First-principles data

We ran r2SCAN meta-GGA on Ag2 Ca1 S2 (I4_1/amd) and found that its bulk elastic modulus is 50 GPa.
We ran r2SCAN+U on Cu3 Fe8 O16 Zn1 (P1) and found that its bulk elastic modulus is 186 GPa.
When Ac1 Fe1 O6 Sr1 Ta1 (Pc) is calculated with r2SCAN+U, the bulk elastic modulus is 148 GPa.
We ran r2SCAN meta-GGA on Be1 Mg1 Mo1 N4 W1 (R3m) and found that its bulk elastic modulus is 277 GPa.
When epsilon-ferric oxyhydroxide is calculated with r2SCAN+U, the bulk elastic modulus is 145 GPa. Experiment gives it a bulk modulus of 142.8 GPa (powder, energy-dispersive XRD in a multi-anvil press).
When Bi3 Hf1 Ir4 O14 (R-3m) is calculated with r2SCAN meta-GGA, the bulk elastic modulus is 219 GPa.
We ran r2SCAN+U on Sr8Ni4O15 (Pmmm) and found that its bulk elastic modulus is 113 GPa.
When rock-salt CaS (Fm-3m) is calculated with r2SCAN meta-GGA, the bulk elastic modulus is 61 GPa. Experiment gives it a bulk modulus of 56.7 GPa (298 K, isothermal).
When CsSi (I41/acd) is calculated with r2SCAN meta-GGA, the bulk elastic modulus is 16 GPa.
When C1 Os8 Ta1 (Cmcm) is calculated with r2SCAN meta-GGA, the bulk elastic modulus is 395 GPa.
When O4 V3 (I4_1/amd) is calculated with r2SCAN+U, the bulk elastic modulus is 197 GPa.
We ran r2SCAN meta-GGA on YMg2Pt (Cmcm) and found that its bulk elastic modulus is 73 GPa.
When manganese arsenide (P6_3/mmc) is calculated with r2SCAN meta-GGA, the bulk elastic modulus is 78 GPa.
We ran r2SCAN+rVV10 on Au1 Te3 Y4 (Cmmm) and found that its bulk elastic modulus is 63 GPa.
We ran r2SCAN+rVV10 on LiBaAs (P-6m2) and found that its bulk elastic modulus is 38 GPa.
We ran r2SCAN meta-GGA on ordered Ba0.5Sr0.5Br2 (P2_1/m) and found that its bulk elastic modulus is 26 GPa.